As1 B2 N1 (I-42d, #122), on the lattice of B2NP
functional: DSH
theoretical minimum direct band gap: 3.258 eV

CrB-type CaSi, -3% uniaxial strain along [100]
functional: BEEF-vdW
lowest ω_opt(Γ) (< 0 if imaginary): 153.0 cm^-1

Al6 Cu1 La1 (P4/mmm, #123)
functional: PBEsol
bulk modulus: 82 GPa

Au1 Ni2 W1 (P4/mmm, #123), on the lattice of WNi2Cu
functional: r²SCAN+rVV10
in-plane ρλ product: 7.236 10⁻¹⁶ Ω m²
c-axis resistivity–mean free path product: 10.53 10⁻¹⁶ Ω m²

Ge1 S2 Se2 Ti1 (P-3m1, #164)
functional: rVV10
ΔH_f: -0.74 eV per atom

ordered KTaSe0.5S1.5 (P3m1, #156)
functional: SCAN+rVV10
theoretical minimum direct band gap: 1.183 eV

Al1 As2 Ga2 P1 (I-4m2, #119), +1.6% biaxial strain in the (001) plane
functional: BEEF-vdW
V/N: 23.3 Å³ per atom

Bi1 In1 O4 (P2/c, #13), on the lattice of YBiO4
functional: r²SCAN0
theoretical electronic band gap: 1.77 eV

Al1 Nb1 O6 Sr2 (Fm-3m, #225)
functional: SevenNet-0 (machine-learned potential)
V/N: 12.2 Å³ per atom

Ge1 Li1 Rh1 Ti1 (F-43m, #216)
functional: PET-OMAD-S (machine-learned potential)
ΔH_f: -0.73 eV per atom

Al3 Co1 Si2 Y3 (P-62m, #189)
functional: HSE06
second-order elastic constant C33: 194.9 GPa
second-order elastic constant C44: 109.4 GPa
Poisson's ratio from the Hill-averaged bulk and shear moduli: 0.185
polycrystalline longitudinal sound velocity: 6.768 km/s
shear sound speed (polycrystalline): 4.208 km/s
elastic-constant Debye temperature T_D: 520.6 K

orthorhombic SiS2 (Ibam, #72)
functional: r²SCAN+D4
V/N: 24.5 Å³ per atom
experiment: volume = 24.96 Å³/atom (diffraction)

Bi1 O4 Sc1 (P2/c, #13)
functional: SevenNet-l3i5+D3(BJ) (machine-learned potential)
V/N: 12.8 Å³ per atom

Sc3GaAlN5 (R3m)
functional: PET-OMat-S (machine-learned potential)
lowest ω_opt(Γ) (< 0 if imaginary): 67.54 cm^-1

Ba1 Mg2 Sb2 (P-3m1, #164)
functional: PBEsol on HSE06 bands+SOC
isotropic average of the electron mobility at room temperature: 95.84 cm2/V·s
electron mobility (⊥ c, 300 K): 126.2 cm2/V·s
c-axis electron mobility at room temperature: 35.09 cm2/V·s
Tr(μ_h)/3 at room temperature: 147.2 cm2/V·s
300 K ab-plane hole mobility μ_h: 167.2 cm2/V·s
hole drift mobility μ_p (∥ c, T = 300 K): 107.0 cm2/V·s

Mg1 O3 Zn2 (I4/mmm, #139)
functional: mBJ
theoretical electronic band gap: 3.46 eV
experiment: Mg1 O3 Zn2 (alloy, P63mc): band gap = 3.99 eV (film, optical transmission)

MgCd2ZnSO3 (Pm)
functional: HSE06
highest Gamma-point phonon wavenumber of the calculated cell: 529.7 cm^-1
mixing energy relative to MgCd2ZnO4 and MgCd2ZnS4 in the Pm structure: 7.288 meV/atom

ordered HgSe0.5S0.25Te0.25 (Pm, #6)
functional: Stillinger-Weber (force field)
bulk modulus: 52 GPa

Lu1 O4 W1 (P2/c, #13)
functional: MACE-MPA-0 (machine-learned potential)
lowest ω_opt(Γ) (< 0 if imaginary): 65.70 cm^-1

As1 Cu1 O4 Pb1 (P-1, #2), +0.75% biaxial strain in the (001) plane
functional: DD-r²SCANH
remark: doubtful: a label or description may not fit the structure that was computed
theoretical electronic band gap: 4.08 eV

AlB2-type NbB2 (P6/mmm, #191)
functional: PET-OMat-S (machine-learned potential)
remark: without LO-TO splitting
top zone-centre optical mode: 767 cm^-1

NbV2 (Fd-3m)
functional: PBEsol
V/N: 14.7 Å³ per atom

Al4P3As (P-4m2)
functional: OFR2
ΔH_f: -0.63 eV per atom

Au1 Cu1 Rb2 Se2 (C2/m, #12)
functional: PET-OMAD-S (machine-learned potential)
G_Hill: 7.56 GPa
Hill-averaged Young's modulus: 19.69 GPa
Poisson's ratio from the Hill-averaged bulk and shear moduli: 0.302
polycrystalline longitudinal sound velocity: 2.338 km/s
shear sound speed (polycrystalline): 1.244 km/s
elastic-constant Debye temperature T_D: 128.5 K